First-principles data

The (001) surface of Ti3O5 in Cmcm (14.6 Å film) was studied in DFT (PBE), where its calculated bandgap equals 0.00 eV. Experimentally, bulk Ti3O5 (C2/m) has a band gap of 0.14 eV. the rhombohedral Al4C3 (11-20) surface (film 8.3 angstroms in thickness) was studied in PET-OMat-S (machine-learned potential), where its surface energy σ equals 1.86 J/m².